Simulation summary

jadeite (NaAlSi₂O₆) (C2/c, monoclinic), +1.5% (001) biaxial strain / PBE+D3(BJ) / computed band gap: 5.41 eV
In4GaP3Sb2 (R3m), -3% biaxial strain in the (11-20) plane / WC / strain energy per atom: 16.19 meV atom⁻¹ / average in-plane stress (tensile positive): -3.122 GPa
BaCd2S3 (Cmmm), at 4 GPa / RPBE / V/N: 27.0 Å³/atom
Pb2SnSe3 (P-3m1) / PBEsol / enthalpy of formation: -0.57 eV per atom
SiGe₂N₄ (P2₁/m, monoclinic) / LDA / computed band gap: 3.06 eV
YLuO₃ (P3m1, trigonal), +1.2% (0001) biaxial strain / LDA (VWN) / computed direct gap Eg,dir: 4.000 eV
Rb₄TiSe₄ (P4̄3m, cubic) / PBEsol / ρ: 3.683 g/cc / mean distance to the closest neighbouring atom: 2.846 Å / unit cell dimension a: 6.827 Å / average of the 10 shortest interatomic distances from the Rb site: 3.675 Å
tantalum tetratelluride (TaTe₄) (P4/mcc, tetragonal), -3.6% (001) biaxial strain / PBEsol / unit cell dimension a: 6.254 Å / lattice constant c: 6.843 Å / ρ: 8.579 g/cc / mean distance to the closest neighbouring atom: 2.845 Å / shortest bond length from Te to its first coordination sphere: 2.845 Å / first-shell Te bond distance (max.): 3.214 Å [experiment: unstrained TaTe4 (P4/mcc): a = 6.51, c = 6.81 Å (powder X-ray diffraction)]
cadmium sulfide (CdS) (F4̄3m, cubic), in the unit cell of CdSe / PET-OMat-S+D3(BJ) (machine-learned potential) (remark: without LO-TO splitting) / highest-frequency Γ mode without LO–TO splitting: 178 cm-1 [experiment: CdS (F-43m): highest zone-centre phonon = 246 cm⁻¹ (film, 4.1 nm, 100 K, in situ resonant Raman)]
Ba₂SnTiO₆ (P4/mmm, tetragonal) / rigid-ion Morse (force field) / V/N: 13.4 Å³/atom
ordered InSe₀.₅S₀.₅ (P6̄m2, hexagonal) / PBE+D3(BJ) / hole eff. mass (directional harmonic avg.): 0.180 m₀ / isotropic shear modulus μ (Hill approximation): 15.50 GPa / isotropic Young's modulus in the Voigt–Reuss–Hill (VRH) scheme: 39.58 GPa / elastic tensor component C11: 69.20 GPa / elastic tensor component C12: 23.35 GPa
Si₂CGe (Pmm2, orthorhombic) / PBE / unit cell dimension a: 3.451 Å / lattice parameter b: 3.583 Å / lattice constant c: 5.114 Å / ρ: 3.697 g/cc / mean distance to the closest neighbouring atom: 2.096 Å / shortest bond length from C to its first coordination sphere: 1.992 Å
SnSi2Ge3 (P3m1), +1% biaxial strain in the (0001) plane / r²SCAN+rVV10 / V/N: 23.9 Å³/atom
CaBaZr₂O₆ (P4mm, tetragonal) / rigid-ion Morse (force field) (remark: doubtful; without LO-TO splitting) / highest-frequency Γ mode without LO–TO splitting: 923 cm-1
Pb₆CdSe₇ (R3̄m, rhombohedral) / BLYP (remark: doubtful) / effective mass of electrons: 0.14 m₀
ordered W₀.₅Mo₀.₅Se₂ (P6̄m2, hexagonal), shear strain of +1.2% between the [11̄00] and [112̄0] directions / PBE+D3(BJ) / strain energy per atom: 0.682 meV atom⁻¹ / τ_shear: 0.924 GPa
Cu2CdGeTe4 (I-4), +1.5% biaxial strain in the (110) plane, other dimensions held / WC / computed band gap: 0.00 eV
PdNi₇Ge₄Si₄ (Pm, monoclinic), under uniaxial strain of +1.6% in the [001] direction, other dimensions fixed / r2SCAN / computed band gap: 0.00 eV
w-boron nitride / SevenNet-l3i5 (machine-learned potential) (remark: doubtful: it includes the strain energy of another functional's geometry) / enthalpy of formation: -1.23 eV per atom [experiment: formation enthalpy = -263.2 kJ/mol, or -1.364 eV/atom (powder, 298.15 K, fluorine bomb calorimetry)]
cubic barium zirconate, optimized from Pm-3m input geometry / r2SCAN / static relative permittivity: 53.8 [experiment: static permittivity = 43 (ceramic, at 1 MHz)]
ZrMoSeSTe₂ (P3m1, trigonal) / LDA / N(E) within ~0.2 eV of EF: 0.528 states/eV per atom
SiGe3O8 (Immm), +3% biaxial strain in the (001) plane / PBE+D3(BJ) / computed direct gap Eg,dir: 1.006 eV
ordered CdS₀.₅Te₀.₅ (R3m, rhombohedral) / PBEsol (remark: doubtful) / isotropic shear modulus μ (Hill approximation): 14.28 GPa / isotropic Young's modulus in the Voigt–Reuss–Hill (VRH) scheme: 39.01 GPa / elastic tensor component C11: 71.40 GPa / elastic tensor component C12: 38.73 GPa / elastic tensor component C13: 34.63 GPa / elastic tensor component C33: 79.51 GPa
RuCo₂Pd (P4/mmm, tetragonal) / PBEsol (remark: doubtful) / N(E) within ~0.4 eV of EF: 1.559 states/eV per atom / maximum local spin moment: 1.341 Bohr magnetons